DFT results

DFT-PBE gives niobium vanadium nitride (Nb$_{3}$V$_{2}$N$_{5}$) (C2/m, no. 12) (remark: not the ground state) a density of states within about 0.2 eV of the Fermi level of 0.629 states/eV per atom, a spin polarisation near the Fermi level of 27.42 % and a largest spin moment on one atom of 0.729 μB.
LDA+U gives scandium barium copper oxide (ScBa$_{2}$Cu$_{3}$O$_{7}$) (Pmmm, no. 47) a theoretical band gap of 0.00 eV.
DFT-PBE gives hafnium tungsten oxide (HfWO$_{4}$) (Pmmm, no. 47) (remark: doubtful: it includes the strain energy of another functional's geometry) a formation energy of -2.50 eV/atom.
DFT-PBE gives quartz-type gallium(III) phosphate (-1% uniaxial strain along [11-20]) a theoretical smallest direct gap of 4.525 eV. Experiment gives unstrained GaPO4 (P3121) a band gap of 7.1 eV.
r2SCAN+rVV10 gives EuGeN2 (P3m1) a theoretical band gap of 0.00 eV.
LAK predicts that GeS$_{2}$Sc$_{2}$Te$_{2}$ (Cm, no. 8) (at 4 GPa) has a theoretical smallest direct gap of 0.569 eV.
DFT-r2SCAN gives ScAlO3 (R32) (remark: doubtful) a hole mass (harmonic mean over directions) of 1.741 m_e.
DFT-PBEsol predicts that Ge$_{3}$Si$_{2}$Sn (P3m1, no. 156) (at 2 GPa) has a density of states within about 0.2 eV of the Fermi level of 0.071 states/eV per atom.
PET-OMat-S (machine-learned potential) predicts that ordered Zr$_{0.5}$Ti$_{0.5}$S$_{2}$ (P-4m2, no. 115) has a volume of 19.7 Å³/atom.
DFT-PBE gives wurtzite AlP (P63mc) an elastic constant C13 of 40.87 GPa, an elastic constant C33 of 169.0 GPa, an elastic constant C44 of 37.64 GPa, a Poisson's ratio (Hill average) of 0.267, a Vickers hardness (empirical estimate) of 6.894 GPa and a longitudinal speed of sound in a polycrystal of 7.891 km/s. In the lab, AlP (F-43m) shows a microindentation hardness of 5.5 GPa.
DFT-PBE predicts that niobium hafnium oxide (NbHf$_{3}$O$_{8}$) (P2/m, no. 10) (+3% uniaxial strain along [010], other dimensions held) has a theoretical band gap of 0.00 eV.
DFT-r2SCAN predicts that cubic CaZrO3 (Pm-3m) has a mean electron effective mass of 0.53 m_e.
PBE+D3(BJ) predicts that CaBi2SnO6 (R-3) (+1.5% biaxial strain in the (0001) plane, other dimensions held) (remark: doubtful) has a hole mass (harmonic mean over directions) of 2.442 m_e.
SCAN gives rhombohedral potassium metaniobate (R3m, no. 160) (+2% biaxial strain in the (0001) plane, other dimensions held) a theoretical band gap of 2.98 eV.
DFT-PBEsol predicts that Gd$_{2}$O$_{2}$Sb (I4/mmm, no. 139) has a formation energy of -2.77 eV/atom.
PET-OMAD-S (machine-learned potential) gives rhenium molybdenum oxide (Re$_{3}$MoO$_{12}$) (P4/mmm, no. 123) a volume of 13.3 Å³/atom.